O6 Pb2 Sc1 Ta1 (Pmm2)
functional: SevenNet-l3i5 (machine-learned potential)
average volume per atom: 14.2 Å³ per atom

Co1 Cu1 (Imma)
functional: PET-OMat-S (machine-learned potential)
vt (polycrystal): 2.760 km/s
ΘD (elastic): 409.8 K

Ge1 O6 Si2 (C222), uniaxial [010] strain of +3%
functional: PET-MAD-S 1.6+D3(BJ) (machine-learned potential)
average volume per atom: 14.6 Å³ per atom

Hf1 N2 Ti1 (P6̄m2), shear strain of +2.25% between the [112̄0] and [11̄00] directions
functional: DFT-PBEsol
remark: doubtful
average Fermi velocity: 4.348 10⁵ m/s

Ge1 Si2 Sn1 (P3m1)
functional: DFT (LDA)
average volume per atom: 23.5 Å³ per atom

grattarolaite (Fe₃PO₇) (R3m), (0001) biaxial strain, ε∥ = -2.25%, ε⊥ = 0
functional: PET-OMat-S (machine-learned potential)
remark: not the ground state; without LO-TO splitting
maximum zone-center phonon frequency (no LO-TO splitting): 1059 cm⁻¹

C6 Si5 Sn1 (Pm)
functional: DFT-r2SCAN
calculated band-gap energy: 1.21 eV

alpha-quartz GeO2 (P3221), at 4.5 GPa
functional: DFT-PBEsol
lowest optical-branch frequency at the BZ center (negative for an imaginary mode): 130.8 cm⁻¹

calcium zirconate (Cm)
functional: vdW-DF2
average volume per atom: 14.1 Å³ per atom
lab value: CaZrO3 (Pm-3m): volume 12.99 Å³/atom (diffraction)

rock-salt lanthanum monotelluride (Fm3̄m)
functional: MACE-MPA-0 (machine-learned potential)
average volume per atom: 34.1 Å³ per atom
lab value: volume 32.91 Å³/atom (diffraction)

Al2 As6 Ga5 P1 (R3m)
functional: RPBE
average electron effective mass: 0.07 mₑ

NbAu2 (P6/mmm), at 3 GPa
functional: DFT-PBEsol
remark: doubtful
average Fermi velocity: 6.344 10⁵ m/s